KCuC2 (P42/mmc): theory against experiment

Lattice constant a
- calculated, HSE06 hybrid DFT: 4.92 Å
- calculated, r2SCAN meta-GGA: 4.887 Å
- lab: 4.908 Å (X-ray powder diffraction)
- lab: 4.928 Å (4 K, time-of-flight neutron powder diffraction)
- lab: 4.91 Å (298 K, time-of-flight neutron powder diffraction)

Lattice constant c
- calculated, HSE06 hybrid DFT: 7.798 Å
- calculated, r2SCAN meta-GGA: 7.544 Å
- lab: 7.529 Å (4 K, time-of-flight neutron powder diffraction)
- lab: 7.608 Å (298 K, time-of-flight neutron powder diffraction)
- lab: 7.622 Å (X-ray powder diffraction)

Highest zone-center phonon (calculated without LO-TO splitting)
- calculated, DFT (PBEsol): 1972 cm⁻¹
- calculated, r2SCAN meta-GGA: 2001 cm⁻¹
- calculated, optB88-vdW: 1970 cm⁻¹
- calculated, HSE06 hybrid DFT: 2050 cm⁻¹
- calculated, PET-OMat-S (machine-learned potential): 1979 cm⁻¹
- lab: 1959 cm⁻¹ (powder, Raman)

Volume
- calculated, PET-OMat-S (machine-learned potential): 23.4 Å³/atom
- calculated, optB88-vdW: 22.7 Å³/atom
- calculated, DFT (PBEsol): 22.23 Å³/atom
- calculated, HSE06 hybrid DFT: 23.63 Å³/atom
- calculated, r2SCAN meta-GGA: 22.51 Å³/atom
- calculated, r2SCAN+D4: 22.06 Å³/atom
- calculated, MS-PBEl: 24.51 Å³/atom
- lab: 22.92 Å³/atom (diffraction)